Calculated properties

Q: What does rVV10 give for rhombohedral Sn₂ZrSe₆ (space group #148) (biaxial ε_∥ = -2.4%, (0001) plane)?
A: The mean atomic volume is 26.5 Å³ per atom.

Task: estimate the Hartree-Fock result for tetragonal AgZn₂GaSe₄ (space group #121).
Answer: mean atomic volume 26.4 Å³ per atom

Task: estimate the SevenNet-l3i5 (machine-learned potential) result for monoclinic BaSrCa₂O₈ (space group #12) (remark: doubtful: it relaxed to a cell whose proportions differ from the given one's by over 8%).
Answer: mean atomic volume 14.9 Å³ per atom

Task: estimate the DFT-PBEsol result for orthorhombic RhPt₃ (space group #47).
Answer: mean atomic volume 14.7 Å³ per atom

Task: estimate the DFT (r2SCAN) result for tetragonal Cu₂AgVTe₄ (space group #111).
Answer: mean atomic volume 27.9 Å³ per atom

Task: estimate the r²SCAN+D3(BJ) result for rhombohedral As₃AlN₄ (space group #160).
Answer: mean atomic volume 15.4 Å³ per atom

Task: estimate the rMS-RPBEl result for tetragonal InSn (space group #123) (pressurized to 2 GPa).
Answer: mean atomic volume 25.8 Å³ per atom

Q: What does TM give for tetragonal CaNi₂Ge₂ (space group #139)?
A: The mean atomic volume is 16.0 Å³ per atom.

Q: What does r²SCAN+SOC give for tetragonal CaPd₂Au₄ (space group #139)?
A: The mean atomic volume is 18.4 Å³ per atom.

Q: What does r²SCAN+rVV10 give for tetragonal MgScNi (space group #107)?
A: The mean atomic volume is 17.7 Å³ per atom.

Q: What does DFT (r2SCAN) give for tetragonal Mg₅SSe₄ (space group #139) (biaxial ε_∥ = -0.75%, (001) plane)?
A: The mean atomic volume is 19.7 Å³ per atom.

Task: estimate the DFT (r2SCAN) result for monoclinic RhCu₂ (space group #12).
Answer: mean atomic volume 12.4 Å³ per atom

Q: What does OFR2 give for orthorhombic Zr₃Mo (space group #71)?
A: The mean atomic volume is 20.6 Å³ per atom.

Task: estimate the rMS-RPBEl result for tetragonal SrNiRuGe₂ (space group #119).
Answer: mean atomic volume 18.6 Å³ per atom

Q: What does PET-MAD-S 1.6 (machine-learned potential) give for chalcopyrite CuInSe₂ (space group #122) (-0.8% axial strain in the [110] direction)?
A: The mean atomic volume is 24.5 Å³ per atom.
Experimentally, unstrained CuInSe2 (I-42d) has a volume of 24.29 Å³/atom (diffraction).

Q: What does r²SCAN50 give for MgCd2Hg2Te5 (space group Imm2)?
A: The mean atomic volume is 33.9 Å³ per atom.

Q: What does DFT (r2SCAN) give for tetragonal LaInN (space group #129)?
A: The mean atomic volume is 26.7 Å³ per atom.

Q: What does MS-B86bl give for hexagonal Hf₂CuC (space group #194)?
A: The mean atomic volume is 15.2 Å³ per atom.

Task: estimate the DFT-PBEsol result for Er3InO (space group Pm-3m).
Answer: mean atomic volume 21.2 Å³ per atom

Q: What does DFT-PBEsol give for InMoO4F (space group C2/m) (-1.5% uniaxial strain along [001])?
A: The mean atomic volume is 17.4 Å³ per atom.

Q: What does DFT (r2SCAN) give for Pb3ZnSe4 (space group I-42m)?
A: The mean atomic volume is 34.9 Å³ per atom.

Q: What does HISS give for trigonal W₃Mo₃Al₂C₄ (space group #164)?
A: The mean atomic volume is 12.2 Å³ per atom.

Task: estimate the PET-OMat-S (machine-learned potential) result for cubic V₄SiTe₈ (space group #216).
Answer: mean atomic volume 25.5 Å³ per atom

Q: What does TM give for Hf3ScP4 (space group P3m1)?
A: The mean atomic volume is 17.8 Å³ per atom.